Computed values

Calculations on InPdYO4 (I4mm, #107) with r2SCAN meta-GGA yield a theoretical band gap of 0.3 eV.
With HSE06@PBE, we obtain for ditantalum pentoxide (C2/m, #12) (+0.8% uniaxial strain along [010]) a theoretical band gap of 5.0 eV. As measured, unstrained Ta2O5 (phase not stated) has a band gap of 4.0 eV.
With GW (G0W0@PBE), we obtain for AlGaO3 (R32, #155) a theoretical band gap of 6.3 eV. Experimentally, AlGaO3 (alloy, R-3c) has a band gap of 6.45 eV (film, XPS energy-loss onset).
Calculations on Ca2BaPAs (P4mm, #99) with DFT (PBE) yield a theoretical band gap of 1.6 eV.